Calculated properties

When orthorhombic manganese phosphide (Pnma, #62) (ε_[010] = +3%, uniaxial) is calculated with PBE (remark: doubtful), the energy relative to the unstrained cell is 5.361 meV/atom.
We ran PBE on AgK2Sb (Cmcm, #63) and found that its lowest optical phonon at the zone centre (negative if imaginary) is 53.56 cm⁻¹.
We ran PET-OMAD-S (machine-learned potential) on Zr2NbO6 (P-3m1) (+1% biaxial strain in the (0001) plane) and found that its energy relative to the unstrained cell is 1.752 meV/atom and its mean in-plane stress, positive in tension is 2.668 GPa.
When YGaSc2Al2N6 (C2) (at 4 GPa) is calculated with PBE, the lattice constant a is 5.369 Å, the lattice constant b is 9.437 Å, the lattice constant c is 5.360 Å, the density is 5.006 g/cm³, the mean distance to the nearest neighbour is 2.096 Å and the shortest distance from Y to its first shell of neighbours is 2.276 Å.
When CuBr2 (P4/mmm) is calculated with PBE+D3(BJ) (remark: doubtful), the density of states within about 0.2 eV of the Fermi level is 0.605 states/eV per atom.
We ran GFN1-xTB (tight binding) on titanium disulfide (P-3m1, #164) (remark: doubtful: it relaxed to a cell whose proportions differ from the given one's by over 8%) and found that its density of states within about 0.2 eV of the Fermi level is 0.361 states/eV per atom and its mean Fermi velocity is 1.008 10⁵ m/s.
When Ti2BiKO6 (P4/mmm, #123) is calculated with MACE-MPA-0 (machine-learned potential), the formation energy is -2.5 eV per atom.
We ran PBE on silver telluride (F-43m, #216) and found that its lattice constant a is 6.636 Å, its density is 7.804 g/cm³, its mean distance to the nearest neighbour is 2.873 Å, its shortest distance from Ag to its first shell of neighbours is 2.873 Å and its longest distance from Ag to its first shell of neighbours is 2.873 Å. Measurements on Ag2Te (hessite, P21/c) find a density of 8.5 g/cm³.
We ran rev-vdW-DF2 on hydrogen chloride (I4mm, #107) (at 3 GPa) and found that its volume is 15 Å³ per atom. As measured, HCl (Cmc21) at ambient pressure has a volume of 19.77 Å³/atom (diffraction).
When In8Se5S3 (P3m1) is calculated with r2SCAN+D3(BJ) (remark: doubtful: it includes the strain energy of another functional's geometry), the formation energy is -0.7 eV per atom.
When Cd6PAs3 (R-3m, #166) is calculated with HSE03, the calculated band gap is 0.0 eV.
When MoRuN2 (P4/mmm, #123) is calculated with MACE-MPA-0 (machine-learned potential), the elastic constant C11 is 167.4 GPa, the elastic constant C12 is 306.2 GPa, the elastic constant C13 is 201.8 GPa, the elastic constant C33 is 507.7 GPa and the elastic constant C44 is -23.63 GPa.
When monoclinic hafnium oxide (P21/c, #14) is calculated with vdW-DF-cx, the calculated smallest direct gap is 4.022 eV. In experiments on it, the smallest direct gap is 5.61 eV (monoclinic, powder, 300 K, diffuse reflectance).
When GaNiAg2F7 (Imma, #74) is calculated with PBE+U, the calculated gap between filled and empty bands at the mesh's k-points, which can be wider than the band gap (0 if under 0.1 eV) is 1.58 eV.
When Na6AsPO8 (P23, #195) (at 7.5 GPa) is calculated with PET-OMat-S (machine-learned potential), the volume is 12 Å³ per atom.
We ran PBE on Pb2SSe (P3m1, #156) and found that its electron effective mass is 0.31 electron masses.
When MgAu6Zn (P4/mmm) is calculated with r2SCAN, the volume is 17 Å³ per atom.
We ran rev-vdW-DF2 on Cu3Au-type SnPd3 (ε_[111] = -0.5%, uniaxial) and found that its energy relative to the unstrained cell is 0.260 meV/atom and its uniaxial stress, positive in tension is -1.016 GPa.
When germanium diselenide (I-42d, #122) (ε_[001] = +4.5%, uniaxial) is calculated with PBE, the volume is 29 Å³ per atom.
When IrRu (P-6m2, #187) (biaxial ε∥ = -2.4%, (0001) plane) is calculated with PBEsol (remark: doubtful), the energy relative to the unstrained cell is 38.61 meV/atom.
We ran WC on rocksalt sodium hydride ((001) plane strained biaxially by -2.25%, remaining dimensions unchanged) and found that its calculated smallest direct gap is 4.662 eV.
When TiNbGe2Si2 (C2) is calculated with MACE-MPA-0 (machine-learned potential) (remark: without LO-TO splitting), the highest zone-center phonon is 352 cm⁻¹.
We ran rev-vdW-DF2 on Na6Cl5Br (Cmmm, #65) (biaxial ε∥ = -1%, (010) plane) and found that its electron effective mass is 0.38 electron masses.
We ran GFN1-xTB (tight binding) on B1 aluminum arsenide and found that its energy relative to the zinc blende structure is -84.15 meV/atom.